SCAN gives C1 Hf3 N5 Zr3 (Pmm2, No. 25) an electronic DOS in a window of about ±0.4 eV centered on the Fermi energy of 0.262 states/eV per atom.

vdW-DF-cx predicts that Ge substituting for Ga in BaSr2GaO4F (I4/mcm) (1 in 4) (remark: doubtful: the moment doesn't fit the electron count, so bands are partly filled on this k-mesh) has a total spin moment ms of the cell of 0.893 μB and a maximum spin magnetic moment on a single atom of 0.180 μB.

HISS+SOC gives the (100) surface of BaAuNiSn2 (P4/nmm) (7.0 Å film) a computed band gap Eg of 0.00 eV.

HSE06 hybrid DFT predicts that Br6 Cd1 Cs1 Sc1 (P312, No. 149) (remark: doubtful: it includes the strain energy of another functional's geometry) has a ΔEf of -1.71 eV per atom.

GGA-PBEsol predicts that a lead dopant on a tin site in Sn1 Ti2 Zn1 (P4/mmm, No. 123) (1 in every 8 substituted) has an electronic DOS in a window of about ±0.4 eV centered on the Fermi energy of 0.793 states/eV per atom.

DD-r2SCANH predicts that Se substituting for S in LaSF (Pnma) (12.5% Se) has a computed maximum gap around the Fermi energy of 4.662 eV and a computed HOMO-LUMO gap of 4.662 eV. In experiments on undoped LaSF (P4/nmm), the band gap is 2.71 eV (powder, diffuse reflectance).

r2SCAN meta-GGA gives the (100) Cu4 Ni3 surface (C2/m, No. 12) (film thickness 16.1 Å) a total magnetic moment per atom of 0.22 μB/atom.

GGA-PBEsol gives a selenium dopant on an oxygen site (next to 2 Ba and 4 Sr) in Ba1 O5 Sr4 (C2/m, No. 12) (x_Se = 6.67%) a computed maximum gap around the Fermi energy of 2.560 eV and a computed HOMO-LUMO gap of 2.560 eV.

PET-OMat-S (machine-learned potential) gives Pd4Pt2Ge3 (Amm2) an incompressibility of 160 GPa.

DFT-LDA gives Cr2 Cu1 Se4 (Fd-3m, No. 227) a computed band gap Eg of 0.00 eV. Experiment gives it a band gap of 0 eV (spinel, metallic, no gap).

HSE12s+SOC gives the (100) surface of Ti3Zn2Ga (Cmmm) (5.9 Å film) a vacuum work function of 3.94 eV.

HSE06 hybrid DFT predicts that O1 Tl2 (R-3m, No. 166) has a computed maximum gap around the Fermi energy of 1.005 eV and a computed HOMO-LUMO gap of 1.005 eV.

r2SCAN meta-GGA gives an arsenic dopant on a sulfur site in Co1 Rh2 S4 (Fd-3m, No. 227) (x_As = 12.5%) an electronic DOS in a window of about ±0.4 eV centered on the Fermi energy of 0.571 states/eV per atom.

SOGGA gives HfMnPd14 (P4/mmm) an electronic DOS in a window of about ±0.4 eV centered on the Fermi energy of 1.080 states/eV per atom, a spin polarisation of the electronic states near the Fermi level of -0.54 % and a maximum spin magnetic moment on a single atom of 3.820 μB.

r2SCAN meta-GGA predicts that a neutral V-on-Ru antisite in V7Ru (Im-3m) (32-atom cell, Ru-rich) has an E_form of 1.51 eV.

HSE06 hybrid DFT gives N1 Zn1 Zr2 (Cmcm, No. 63) (remark: doubtful: it includes the strain energy of another functional's geometry) a ΔEf of -1.11 eV per atom.

rMS-RPBEl predicts that double perovskite La2ZnPtO6 has a computed Eg^dir of 1.927 eV.

r2SCAN meta-GGA gives a neutral tantalum-on-antimony antisite in Pd9 Sb2 Ta1 (P4/mmm, No. 123) (24-atom supercell) an electronic DOS in a window of about ±0.4 eV centered on the Fermi energy of 0.513 states/eV per atom.

r2SCAN meta-GGA predicts that the (11-20) Al1 Co2 Ni1 surface (R3m, No. 160) (film thickness 3.8 Å) (remark: doubtful) has a surface formation energy of 2.11 J m-2.

HSE06 hybrid DFT predicts that the (11-20) F2 Ni1 Pt1 surface (R-3m, No. 166) (film thickness 7.0 Å) (remark: doubtful: it includes the strain energy of another functional's geometry) has a surface formation energy of 0.57 J m-2.

HSEsol predicts that S5 Se3 Ta4 (Cm, No. 8) (remark: doubtful: it includes the strain energy of another functional's geometry) has a ΔH_mix relative to TaSe2 (R-3m) and TaS2 (R-3m) of -0.644 meV per atom.

r2SCAN+D3(BJ) predicts that the neutral zinc self-interstitial in Ba3 Si4 Zn4 (Immm, No. 71) (33-atom supercell) has an electronic DOS in a window of about ±0.4 eV centered on the Fermi energy of 0.269 states/eV per atom.

r2SCAN meta-GGA predicts that Bi1 Lu2 O2 (I4/mmm, No. 139) has an average volume per atom of 19.0 Å^3/atom.

GGA-PBEsol predicts that the (101) Cr1 Pt1 surface (P4/mmm, No. 123) (film thickness 8.7 Å) (remark: not the ground state; doubtful: the cells may be in different spin or electronic states, so their differences needn't come from the stated change) has a total magnetic moment per atom of 0.18 μB/atom.